{"formula": "Ga₂SnGeS₆", "sg": "#43", "case": "based on the r²SCAN-rVV10 crystal structure", "xc": "G₀W₀@r2SCAN", "calculated band gap [eV]": 2.56}
{"formula": "Tl2TeI6", "sg": "P21/c", "xc": "r2SCAN+D4", "calculated band gap [eV]": 1.76, "lab value": "optical gap 1.47 eV (optical)"}
{"formula": "wurtzite AlN", "sg": "#186", "xc": "B3LYP", "calculated band gap [eV]": 6.12, "lab value": "band gap 6.2 eV (adamantine, 300 K)"}
{"formula": "γ-AgI", "xc": "HSE06+D3", "calculated band gap [eV]": 2.49, "lab value": "band gap 2.8 eV (zincblende)"}
{"formula": "Ba₃V₄O₁₃", "sg": "#15", "xc": "B3LYP", "remark": "it relaxed far from the starting structure", "calculated band gap [eV]": 4.86}
{"formula": "alpha-Bi₂Se₃", "xc": "r2SCAN+rVV10", "calculated band gap [eV]": 0.62, "lab value": "band gap 0.27 eV (tetradymite, 298 K)"}
{"formula": "CsSmCdSe₃", "sg": "#63", "xc": "HSE06+D3", "remark": "4f levels left out", "calculated band gap [eV]": 2.97, "lab value": "band gap 2.45 eV (single crystal, (001) face)"}
{"formula": "KOs2O6", "sg": "Fd-3m", "xc": "HSE06+D3", "calculated band gap [eV]": 0.28, "lab value": "band gap 0 eV (β-pyrochlore, a metal, no gap)"}
{"formula": "CaAlSiN₃", "sg": "#9", "xc": "vdW-DF2", "calculated band gap [eV]": 3.40, "lab value": "CaAlSiN3 (Cmc21): optical gap 5.3 eV (powder, absorption edge, approximate, diffuse reflection)"}
{"formula": "Bi3FeMo2O12", "sg": "C2/c", "xc": "PBE0", "calculated band gap [eV]": 4.38}
{"formula": "SrB4O7", "sg": "Pmn21", "xc": "HSE06", "calculated band gap [eV]": 9.18, "lab value": "optical gap 10.33 eV (orthorhombic Pmn21, optical absorption edge)"}
{"formula": "orthorhombic BaBr₂", "sg": "#62", "xc": "r2SCAN0", "calculated band gap [eV]": 6.44}
{"formula": "CoSb3", "sg": "Im-3", "xc": "MS2", "calculated band gap [eV]": 0.56, "lab value": "band gap 0.2 eV (skutterudite, approximate value)"}
{"formula": "orthorhombic Ta₃N₅", "xc": "r2SCAN0", "calculated band gap [eV]": 3.23}
{"formula": "Ni₃TeO₆", "sg": "#146", "xc": "PBE", "calculated band gap [eV]": 0.35, "lab value": "band gap 2.6 eV (single crystal, optical transmittance)"}
{"formula": "ZnSc2S4", "sg": "Fd-3m", "case": "on the r2SCAN structure", "xc": "PBE0", "calculated band gap [eV]": 2.24, "lab value": "optical gap 2.1 eV (spinel, optical absorption)"}